Computed values

## Ga4TeSeS2, 2D slab
HSE06@PBE results
calculated energy band gap: 2.30 eV

## CdZn2O3 [P63mc], +1.6% uniaxial strain along [0001]
PET-OMAD-S (machine-learned potential) results
remark: without LO-TO splitting
ω<sub>max</sub>(Γ): 566 1/cm

## indium gallium aluminum oxide InGa<sub>2</sub>AlO<sub>6</sub> [No. 146], -3% strain applied along the [1-100] axis
PBE results
atomic volume: 10.4 Å3/atom

## magnesium zinc oxide Mg<sub>5</sub>ZnO<sub>6</sub> [No. 12], (001) biaxial strain, ε = -2%
SevenNet-0 (machine-learned potential) results
atomic volume: 9.5 Å3/atom

## monoclinic WO<sub>3</sub> [No. 14], (001) biaxial strain, ε = -1%
PBEsol results
remark: doubtful
CBM effective mass: 0.43 m₀
measured: unstrained WO3 (P21/c): electron mass = 0.9 m_e (298 K, approximate value)

## anatase TiO<sub>2</sub> [No. 141]
LDA+U results
CBM effective mass: 0.62 m₀
measured: electron mass = 1 m_e (anatase, approximate)

## wurtzite ZnTe [No. 186]
r²SCAN results
calculated energy band gap: 1.84 eV
measured: ZnTe (P63mc): band gap = 2.3 eV (nanostructure, micro-photoluminescence of single nanowires at room temperature)

## Sr2PbTiO6 [P4/mmm]
PBEsol results
shear modulus (VRH average): 82.51 GPa
polycrystalline Young's modulus (Hill): 209.3 GPa
elastic modulus C<sub>11</sub>: 287.9 GPa
elastic modulus C<sub>12</sub>: 84.23 GPa
elastic modulus C<sub>13</sub>: 80.93 GPa

## GaNO<sub>4</sub> [No. 82], lattice fixed to that of AlNO<sub>4</sub>
PBE results
calculated energy band gap: 4.41 eV

## chromium indium titanium oxide CrIn<sub>2</sub>TiO<sub>6</sub> [No. 187]
PET-OMat-S (machine-learned potential) results
atomic volume: 12.4 Å3/atom

## monoclinic In<sub>2</sub>Ge<sub>2</sub>O<sub>7</sub>
r2SCAN+rVV10 results
lowest q = 0 optical phonon frequency ν<sub>opt</sub> (minus sign if imaginary): -38.83 1/cm

## Ge2N2O [Cmc21], +2.4% uniaxial strain along [001]
PET-OMat-S (machine-learned potential) results
elastic strain energy: 5.576 meV/atom
uniaxial tensile stress (negative in compression): 5.230 GPa